First-principles data

compound, space group, functional, remark, calculated band gap [eV], experiment
Zn4Se3S, I-42m, DD-RSH-CAM with spin-orbit coupling, -, 3.13, -
Tm2TeS2, "Immm, #71", HSE06, 4f levels left out, 2.46, -
MgCa11Sr4O16, "I4/mmm, #139", r2SCAN0, -, 6.17, -
LaKGeS4, "P2_1, #4", HSE06, -, 3.45, band gap 3.34 eV
RhIn24Si23O72, "C2, #5", HSE06, -, 2.02, -
InS2, "C2/m, #12", HSE06, -, 1.63, -
InAs2Se6, "C2/c, #15", HSE06, -, 0.00, -
ScInTe3, Cmc21, HSE06, -, 1.27, -
Cu2SrAs2, "I4/mmm, #139", r2SCANh, -, 0.00, "band gap 0 eV (metallic, no gap)"
GaCdSbS, "R3m, #160", HSE06+D3, -, 0.97, -
SnIn2ZnO6, "R3, #146", DD-r2SCANH with spin-orbit coupling, -, 3.91, -
Ir2Nd2O7, "Fd-3m, #227", r²SCAN, 4f levels left out, 0.00, "band gap 0.04 eV (pyrochlore, 5 K, optical conductivity)"